Calculated properties

formula; symmetry; theory; computed Eg [eV]; lab value
LiNbO3-type MgGeO₃; -; HSEsol; 4.94; MgGeO3 (Pbca): optical gap 5.68 eV (polycrystal, 295 K, diffuse reflectance)
rhombohedral YSc₁₂Zr₆Pt₄₅; #160; DFT-r2SCAN; 0.00; -